First-principles data

* Ge2As2Te5 (#156), P3m1 order with 14% unlike pairs: rev-vdW-DF2 mass per unit volume 6.214 g/cc, average distance from each atom to its closest neighbor 2.865 Å, lattice parameter a 4.152 Å, length of lattice vector c 33.40 Å [measured: Ge2As2Te5 (trigonal, P-3m1): density 6.3 g/cm³ (X-ray density)]
* WMoS2Se2, isolated sheet: PET-MAD-S 1.6+D3(BJ) (machine-learned potential) (remark: without LO-TO splitting) highest optical phonon frequency at Γ 398 cm^-1
* Hf2Zr4C3N3 (#8): rVV10 density of states within about 0.4 eV of the Fermi energy 0.258 states/eV per atom
* BiSbTe3 (R3m): PBE0 calculated direct gap Eg,dir 0.777 eV
* HfZrTa3NbC6 (#8), +2.25% uniaxial strain along [001]: r2SCAN density of states within about 0.4 eV of the Fermi energy 0.290 states/eV per atom, ΔE vs. the undeformed cell 8.709 meV atom⁻¹, applied uniaxial stress (σ > 0 for tension) 10.61 GPa
* NiO (Fm-3m), +1.5% biaxial strain in the (001) plane, other dimensions held: TPSS (remark: not the ground state) density of states within about 0.2 eV of the Fermi energy 0.214 states/eV per atom, mean magnitude of the group velocity on the Fermi surface 2.331 10⁵ m/s, spin polarization near the Fermi level 16.54 %, highest spin magnetic moment among all atomic sites 1.622 μB [measured: unstrained NiO (Fm-3m): ordered moment 1.77 μB (for Ni)]
* CaMg2Bi2 (#164): PET-OMat-S (machine-learned potential) atomic volume 30.9 Å³/atom [measured: volume 29.57 Å³/atom (173 K, diffraction)]
* alpha-wolfram: optB86b-vdW atomic volume 15.8 Å³/atom [measured: volume 15.85 Å³/atom (diffraction)]
* B2 IrAl (#221): LDA (remark: doubtful) density of states within about 0.2 eV of the Fermi energy 0.258 states/eV per atom
* HfCrN2 (P-6m2): SevenNet-0 (machine-learned potential) E_f -0.94 eV per atom
* Sn5SiGe6 (#157), +1% biaxial strain in the (0001) plane: PBE ΔE vs. the undeformed cell 1.930 meV atom⁻¹, mean in-plane stress σ∥ (positive = tensile) 1.085 GPa
* PdFe (#164): EAM (force field) elastic constant C44 38.13 GPa, Poisson's ratio (Voigt–Reuss–Hill average) 0.356, longitudinal wave velocity of the polycrystalline aggregate 4.582 km s⁻¹, transverse sound velocity vt of the polycrystalline aggregate 2.166 km s⁻¹, θD from elastic constants 305.3 K
* Li2Au3Cl6 (#12), at 1.5 GPa: PBE (remark: doubtful) density of states within about 0.4 eV of the Fermi energy 0.377 states/eV per atom
* BaSrTi2O6 (P4/mmm), at 1.5 GPa: HSEsol calculated Eg 3.13 eV [measured: Ba0.5Sr0.5TiO3 (alloy, Pm-3m): optical gap 3.05 eV (film, spin-coated at 5500 rpm on Si(100), annealed 850 C, reflectance Tauc plot)]
* Li4TiCO6 (C2): r²SCAN+rVV10 calculated direct gap Eg,dir 4.650 eV
* Cd3Zn2S4Se (R3m): Stillinger-Weber (force field) polycrystalline shear modulus in the Voigt-Reuss-Hill approximation 37.55 GPa, Young's modulus (Voigt–Reuss–Hill average) 95.92 GPa, elastic constant C11 126.6 GPa, elastic constant C12 46.18 GPa, elastic constant C13 42.76 GPa, elastic constant C33 129.1 GPa